First-principles data

Within DFT-LDA, monoclinic Ni4SiGe3 in Pm (-1.6% biaxial strain parallel to (100)) is found to have a DOS within ~0.2 eV of EF of 0.268 states/eV per atom, an energy difference ΔE with respect to the unstrained lattice of 4.684 meV atom⁻¹ and a mean in-plane stress σ∥ (positive = tensile) of -3.337 GPa.
GeSi5 in P3m1 (at 4 GPa) was studied in GGA-PBE (remark: without LO-TO splitting), where its highest-frequency Γ mode without LO–TO splitting equals 514 cm^-1.
WZ indium(III) phosphide (uniaxial strain ∥ [1-100]: -1.6%) was studied in GGA-PBE, where its average volume per atom equals 26.4 Å³/atom. In experiments on unstrained InP (F-43m), the volume is 25.03 Å³/atom (diffraction).
Within rev-vdW-DF2, monoclinic CuGeO2 in C2/m (at p = 3 GPa) is found to have a DOS within ~0.2 eV of EF of 0.484 states/eV per atom.
Within r²SCAN, orthorhombic KTO in Pnma is found to have a computed direct band gap of 2.232 eV. When KTaO3 (Pm-3m) is measured, the smallest direct gap is 4.15 eV (295 K, spectroscopic ellipsometry).
ellisite (Tl3AsS3) in R3m (at p = 4 GPa) was studied in GW (G0W0@PBEsol), where its computed direct band gap equals 0.980 eV.
Within r²SCAN, monoclinic HfTa3C4 in C2/m is found to have an average volume per atom of 11.4 Å³/atom.
tetragonal HgInGaTe4 in I-4 (+0.75% biaxial strain parallel to (001)) was studied in DFT-LDA, where its computed direct band gap equals 0.459 eV.
tetragonal LaSi2TaO8 in I-4m2 was studied in GGA-PBEsol, where its average volume per atom equals 11.8 Å³/atom.
tetragonal TaSbO5 in I4mm (at p = 20 GPa) was studied in GGA-PBEsol, where its average volume per atom equals 15.5 Å³/atom.
trigonal Cu2MgSiO4 in P-3m1 (at p = 6 GPa) was studied in GGA-PBE, where its average volume per atom equals 10.5 Å³/atom.
Within PET-OMat-S (machine-learned potential), rhombohedral Mo3Co8Al in R3m (remark: without LO-TO splitting) is found to have a highest-frequency Γ mode without LO–TO splitting of 401 cm^-1.
rhombohedral Ge2SSe in R-3m was studied in GGA-PBEsol, where its a-axis lattice constant equals 3.856 Å, its lattice constant c equals 18.86 Å, its density ρ equals 5.256 g/cc and its ⟨dNN⟩ equals 2.706 Å.
Within rev-vdW-DF2, rhombohedral Sn4C3Ge in R3m (+1.6% biaxial strain parallel to (0001)) is found to have an a-axis lattice constant of 3.781 Å, a lattice constant c of 37.63 Å, a density ρ of 6.240 g/cc, a ⟨dNN⟩ of 2.258 Å, a shortest center-to-vertex distance in the Sn coordination polyhedron of 2.203 Å and a maximum first-shell Sn–neighbour separation r_max of 2.282 Å.
rhombohedral Sn3Si5 in R3m was studied in PET-MAD-S 1.6 (machine-learned potential), where its C44 equals 31.41 GPa.
orthorhombic TiW2NbSi4 in Pmm2 was studied in PET-MAD-S 1.6 (machine-learned potential), where its formation energy equals -0.19 eV per atom.
Within AM05, 2H-CuInO2 in P63/mmc (+3% uniaxial strain along [0001]) is found to have a computed direct band gap of 0.582 eV.
Within GGA-PBEsol, cubic cuprous sulfide in Fm-3m is found to have an average volume per atom of 13.7 Å³/atom. In experiments on Cu2S (P43212), the volume is 15.02 Å³/atom (diffraction).
Within PBE+D3(BJ), Ge2CO2 in I-4m2 (-1.6% biaxial strain in the (001) plane) is found to have a computed band gap of 1.52 eV.
trigonal InGaSeTe in P-3m1 (-1% biaxial strain parallel to (0001)) was studied in PBE+D3(BJ), where its average volume per atom equals 29.2 Å³/atom.
tetragonal MnHgTe2 in P-4m2 was studied in GGA-PBEsol (remark: not the ground state), where its density ρ equals 6.567 g/cc, its ⟨dNN⟩ equals 2.725 Å, its a-axis lattice constant equals 4.526 Å, its lattice constant c equals 6.304 Å and its mean distance between the manganese site and the 4 closest atoms equals 2.691 Å.
Within AM05, cubic KCaZrTaO6 in F-43m is found to have a lowest zone-center optical phonon frequency (negative if imaginary) of -176.9 cm^-1.
Within rVV10, trigonal InB5N5Sb in P3m1 is found to have a K0 of 88 GPa.
monoclinic NbPtS2Se2 in P2/m (in the unit cell of VPtS2Se2) was studied in DFT-LDA, where its DOS within ~0.2 eV of EF equals 0.663 states/eV per atom.